* SnO [Pmn21], +3.6% shear strain between [001] and [010]: r²SCAN+D3(BJ) computed E_gap 1.66 eV; vs lab value: unstrained SnO (P4/nmm): band gap 0.7 eV
* Ag2CoSnS4 [I-4, no. 82], ε_biax = -1% in the (001) plane: HSE06 computed E_gap 2.06 eV
* LuGaO3 [Imma, no. 74], lattice parameters set to LaGaO3 values: HSE06 computed E_gap 4.34 eV
* C26H18Se2 [P-1, no. 2]: r²SCAN+rVV10 computed E_gap 2.08 eV
* TiVO4 [Pmc2_1, no. 26]: HSEsol (remark: doubtful) computed E_gap 2.54 eV
* YbCd2P2 [P-3m1, no. 164]: LDA (remark: 4f levels left out) computed E_gap 0.79 eV
* NbPtAg3Pd [Pm], Pm order: PBEsol computed E_gap 0.00 eV
* Y2FeCoGe4 [C2, no. 5], ε_biax = +0.75% in the (001) plane: HSE06 computed E_gap 0.00 eV